Computed values

With LDA, we obtain for W2MoAu2Si5 in Pmmn (compare: mixture) a volume in the local-density approximation of 14.07 Å3/atom and an energy of formation ΔEf (DFT-LDA) of -0.338 eV per atom.

When Pb2MnO4 (P-421c) is measured, the volume is 14.98 Å³/atom (diffraction). With LDA, we obtain for Pb2MnO4 in P4_2/mbc (compare: mixture) a volume in the local-density approximation of 14.55 Å3/atom, an energy of formation ΔEf (DFT-LDA) of -1.556 eV per atom and a LDA max. site moment of 2.28 μB.

With LDA, we obtain for Nb10ZnAl4 in P4_2/mnm (compare: mixture) a volume in the local-density approximation of 16.22 Å3/atom and an energy of formation ΔEf (DFT-LDA) of -0.268 eV per atom.

With LDA, we obtain for HfNiB2 in Cmcm (compare: mixture) a volume in the local-density approximation of 9.66 Å3/atom and an energy of formation ΔEf (DFT-LDA) of -0.832 eV per atom.

Calculations on Na2As7Te12 in C2/m (compare: mixture) with LDA yield a volume in the local-density approximation of 26.35 Å3/atom and an energy of formation ΔEf (DFT-LDA) of -0.112 eV per atom.

As measured, SrMnGe (P4/nmm) has a volume of 24.24 Å³/atom (diffraction). Calculations on SrMnGe in P4/nmm (compare: elements) with LDA yield a volume in the local-density approximation of 21.51 Å3/atom, an energy of formation ΔEf (DFT-LDA) of -0.244 eV per atom and a LDA max. site moment of 2.80 μB.

With LDA, we obtain for ZnIn6Al2SnN10 in P1 (compare: mixture) a volume in the local-density approximation of 13.53 Å3/atom and an energy of formation ΔEf (DFT-LDA) of -0.453 eV per atom.

Calculations on Mo3Ge2Si4 in Fmmm (compare: mixture) with LDA yield a volume in the local-density approximation of 13.55 Å3/atom and an energy of formation ΔEf (DFT-LDA) of -0.453 eV per atom.

Calculations on BaMgIr in P4/nmm (compare: mixture) with LDA yield a volume in the local-density approximation of 23.31 Å3/atom and an energy of formation ΔEf (DFT-LDA) of -0.230 eV per atom.

With LDA, we obtain for Li2In in P6/mmm (compare: structure) a volume in the local-density approximation of 16.93 Å3/atom and an energy of formation ΔEf (DFT-LDA) of -0.340 eV per atom.

With LDA, we obtain for KTi4GeO2Te2 in P4/mmm (compare: mixture) a volume in the local-density approximation of 18.42 Å3/atom and an energy of formation ΔEf (DFT-LDA) of -1.678 eV per atom.

Calculations on PaCu2Si2 in I4/mmm (compare: elements) with LDA yield a volume in the local-density approximation of 14.96 Å3/atom, an energy of formation ΔEf (DFT-LDA) of -0.475 eV per atom and a LDA max. site moment of 0.00 μB.